Computed values

Formula  Space group  Case  Theory  Calculated minimum direct energy gap [eV]  lab value
Li₇TaO₆  R3  -  HSE06@PBE  6.651  -
γ-lithium aluminum oxide  -  (001)-plane biaxial strain: -0.8%  DFT-PBE  4.533  -
Ba₂LaTaO₆  R3̄  -  DFT (r2SCAN)  3.933  -
Ba₂HfPbO₆  P4/mmm  -  HSE06@PBE  1.848  -
rock-salt MgSe  Fm-3m  -  DFT (r2SCAN)  3.443  MgSe (zinc blende, F-43m): band gap = 4.05 eV (300 K)
antifluorite lithium oxide  -  -  GW (G0W0 from PBE)  7.879  -
δ-vanadium(V) oxide  C2/c  -  DFT-PBEsol  1.451  V2O5 (Pmmn): smallest direct gap = 2.3 eV (powder, diffuse reflectance)
Hf₂TiO₆  Immm  -  LDA (VWN)  1.523  -
BaZnCO₃F₂  P6₃/m  (101̄0)-plane biaxial strain: -3%  DFT-PBEsol  5.119  -
Te2Ta2O9  Fdd2  -  DFT-PBE  3.129  -
zirconium silicate  F4̄3m  -  PBE0  7.163  -
CdZnS₂  P4̄m2  cell parameters taken from CdZnSe₂  PBE0  2.614  -
In2GaAlS5O  Cm  -1.2% uniaxial strain along [010]  HSE06@PBE  1.431  -
In₂GaAlSb₄  P4̄m2  +1% [001] uniaxial strain  DFT (r2SCAN)  0.386  -
Li₄NCl  R3̄m  (0001)-plane biaxial strain: -3%  DFT-PBEsol  2.003  -
aluminum nitride  Fm3̄m  -  DFT (r2SCAN)  6.613  AlN (F-43m): smallest direct gap = 5.93 eV (film, spectroscopic ellipsometry)
yttrium scandate  R3̄c  -  DFT (r2SCAN)  4.398  -
3C-silicon carbide  F4̄3m  +0.75% [110] uniaxial strain  DFT-PBE  4.461  unstrained SiC (3C, F-43m): smallest direct gap = 5.8 eV (X5v-X1c critical point transition, assigned with band calculation, reflectivity)
2H-gallium antimonide  -  (0001)-plane biaxial strain: -0.5%  PBE0  1.503  GaSb (P63mc): band gap = 0.84 eV (nanostructure, monochromated valence EELS onset)
LaScAl₂O₆  P4/mmm  -  GW (G0W0 from PBE)  4.323  -
Ga₄Al₃As₇  Cm  +2.4% biaxial strain in (100), no Poisson relaxation  DFT (LDA)  0.583  -
NaO3I  P213  -  PBE0@PBE  5.825  -
gallium arsenide  -  -  PBE+D3(BJ)  0.394  band gap = 1.43 eV (bulk)
Y₃Au₃Sb₄  I4̄3d  (001)-plane biaxial strain: -1.2%  HSE06@PBE  1.104  -
Sc₃Zn₂CdGa₃O₁₂  Cm  -3% [010] uniaxial strain  AM05  2.234  -
lead(II) bromide  -  isolated sheet, biaxially strained in plane by +2.4%  revPBE  3.299  -
Mg₂SnGeO₆  R3  (112̄0)-plane biaxial strain: +2%  DFT-PBEsol  2.108  -
CdF2  P42/mnm  -  DFT (r2SCAN)  3.519  CdF2 (Fm-3m): smallest direct gap = 8.4 eV
cesium fluorosilicate  Fm3̄m  -  HSE06@PBE  9.020  -
Pb₂SnTiO₆  P4mm  -3% [100] uniaxial strain  DFT-PBEsol  2.131  -
BAlAsSb  P3m1  -  hybrid DFT (HSE06)  1.542  -
GaAl₇N₈  Pmm2  +1.5% [001] uniaxial strain  HSE06@PBE  4.564  -